Calculated properties

* TlSbP2S6 in P21, In substituting for Tl, 1 in 4: HSEsol theoretical largest energy gap near the Fermi level 2.676 eV, theoretical HOMO-LUMO gap 2.676 eV [measured: undoped TlSbP2S6 (P21): band gap 2.34 eV (powder, diffuse reflectance)]